1. SbFeO3 [R3c]: GGA-PBEsol volume 12.3 Å³ per atom
2. TiO2 (titanium dioxide) [P42/nmc]: PET-OMat-S+D3(BJ) (machine-learned potential) volume 9.9 Å³ per atom; vs observed: TiO2 (P42/mnm): volume = 10.41 Å³/atom (diffraction)
3. ZrSnS4 [P2/m], external pressure of 1.5 GPa: PBE+D3(BJ) volume 21.3 Å³ per atom
4. Mg3ZnO4 [Pm-3m]: RPBE volume 10.1 Å³ per atom
5. FeLa2BiO6 [R-3], -0.8% uniaxial deformation along [1-100]: GGA-PBEsol volume 14.3 Å³ per atom
6. Li4NbCu3O8 [C2/m]: GGA-PBEsol volume 9.4 Å³ per atom
7. KMo3S3 [P63/m]: GGA-PBEsol volume 20.7 Å³ per atom
8. InGa2Al2P5 [R3m], -1.5% (11-20) biaxial strain: GGA-PBEsol volume 20.8 Å³ per atom
9. berlinite (AlPO4) [P3121], at 5 GPa: PET-OMat-S (machine-learned potential) volume 12.1 Å³ per atom; vs observed: AlPO4 (P3221) at ambient pressure: volume = 12.88 Å³/atom (298 K, diffraction)
10. Ni3Fe [I4/mmm], -1.2% (001) biaxial strain: CHGNet 0.3.0 (machine-learned potential) volume 10.9 Å³ per atom; vs observed: unstrained Ni3Fe (Pm-3m): volume = 11.14 Å³/atom (diffraction)
11. alpha-silicon nitride, -0.5% (0001) biaxial strain: GGA-PBE volume 10.6 Å³ per atom; vs observed: unstrained Si3N4 (P31c): volume = 10.49 Å³/atom (diffraction)
12. Sc5YN6 [C2/m]: GGA-PBEsol volume 11.7 Å³ per atom
13. CaYbMg4Bi4 [C2/m]: SevenNet-0 (machine-learned potential) volume 30.8 Å³ per atom
14. TaInAs [C2]: GGA-PBE volume 20.1 Å³ per atom
15. L11 PtCu [R-3m], +1% (0001) biaxial strain: LDA volume 13.3 Å³ per atom
16. WVSSe3 [P3m1]: PBE+D3(BJ) volume 18.9 Å³ per atom
17. TiMoRu3Co3 [Pm]: r²SCAN volume 12.6 Å³ per atom
18. MnCoPt2 [Pmmm]: GGA-PBE volume 14.0 Å³ per atom
19. In3GaN4 [P3m1], +0.5% (0001) biaxial strain: GGA-PBEsol volume 14.6 Å³ per atom
20. InZnBiS4 [I-4], external pressure of 0.5 GPa: LDA volume 24.0 Å³ per atom
21. W2S3Se [P3m1]: PBE+D3(BJ) volume 18.0 Å³ per atom
22. alpha-NiS [P63/mmc], +2% uniaxial strain along [1-100]: LDA volume 12.5 Å³ per atom; vs observed: unstrained NiS (P63/mmc): volume = 13.71 Å³/atom (300 K, diffraction)
23. black zinc diphosphide: SevenNet-0+D3(BJ) (machine-learned potential) volume 19.1 Å³ per atom; vs observed: ZnP2 (P43212): volume = 19.82 Å³/atom (diffraction)
24. HfSnO4 [Cmmm]: GGA-PBEsol volume 12.3 Å³ per atom
25. ferroelectric lithium tantalate, -1.2% (0001) biaxial strain: PET-OMat-S (machine-learned potential) volume 10.6 Å³ per atom; vs observed: unstrained LiTaO3 (R3c): volume = 10.56 Å³/atom (diffraction)
26. body-centered cubic gold: GGA-PBEsol volume 17.0 Å³ per atom; vs observed: Au (Fm-3m): volume = 16.88 Å³/atom (293 K, diffraction)
27. In4P3As [Cm], -1% (010) biaxial strain: GFN1-xTB (tight binding) volume 26.6 Å³ per atom
28. FePtNi [P3m1]: GGA-PBEsol volume 12.6 Å³ per atom
29. Ga5P4As [R3m]: PET-OMat-S (machine-learned potential) volume 21.4 Å³ per atom
30. AgBiO2 [R-3m]: LDA volume 17.7 Å³ per atom
31. KAgO [I4/mmm]: GGA-PBEsol volume 21.6 Å³ per atom; vs observed: volume = 22.40 Å³/atom (diffraction)
32. LiAlO2 (lithium aluminum oxide) [P41212]: GGA-PBEsol volume 10.5 Å³ per atom; vs observed: volume = 10.43 Å³/atom (345 K, diffraction)